Formula & Symmetry & System & Method & Remark & Result & experiment \\
\hline
AlCoCr & I4mm & - & MACE-MPA-0 (machine-learned potential) & doubtful: it relaxed to a cell whose proportions differ from the given one's by over 8% & bulk modulus 136 GPa & - \\
C₂₂H₁₂N₂O₂S & P-1 & at p = 1 GPa & HSE06+D3(BJ) & doubtful & electron effective mass 4.20 m_e & - \\
InCaI₃ & Cmcm & - & r2SCAN+rVV10 & - & formation energy -1.55 eV/atom & - \\
4H-Ge & P6₃/mmc & +3% uniaxial strain parallel to [0001] & r2SCAN meta-GGA & - & volume 23.4 Å³/atom & unstrained Ge (Fd-3m): volume 22.64 Å³/atom (298 K, diffraction) \\
Al₅In₂As₄Sb₃ & R3m & +1.5% uniaxial deformation along [0001], cell otherwise fixed & SOGGA & - & energy relative to the unstrained cell 2.070 meV/atom; uniaxial stress, positive in tension 1.660 GPa & - \\
Mo₄Co₂Ta₃ & P-3m1 & - & HSE06 hybrid DFT & - & formation energy 0.15 eV/atom & - \\
Ag2Ga2STe3 & P1 & P1 order with 58% unlike pairs & DFT-LDA & doubtful: it includes the strain energy of another functional's geometry & formation energy -0.18 eV/atom & - \\
Rh₂CoSe₂S₂ & Imma & - & r2SCAN meta-GGA & - & density of states within about 0.4 eV of the Fermi level 0.621 states/eV per atom & - \\
Ga₃Ir₂Mg₂ & C2/m & biaxially strained by -1.2% in the (001) plane & GGA-PBEsol & - & computed band gap 0.00 eV & - \\
Ca2CdZnSe4 & Pmm2 & - & SevenNet-0 (machine-learned potential) & - & energy relative to the I-42m order 5.323 meV/atom & - \\
TiNaS₂ & P-3m1 & at p = 15 GPa & r2SCAN meta-GGA & - & density of states within about 0.2 eV of the Fermi level 0.467 states/eV per atom; mean Fermi velocity 3.957 10⁵ m/s & - \\
VFeO₄ & C2/m & - & SevenNet-l3i5 (machine-learned potential) & not the ground state; without LO-TO splitting & highest zone-center phonon 876 cm-1 & - \\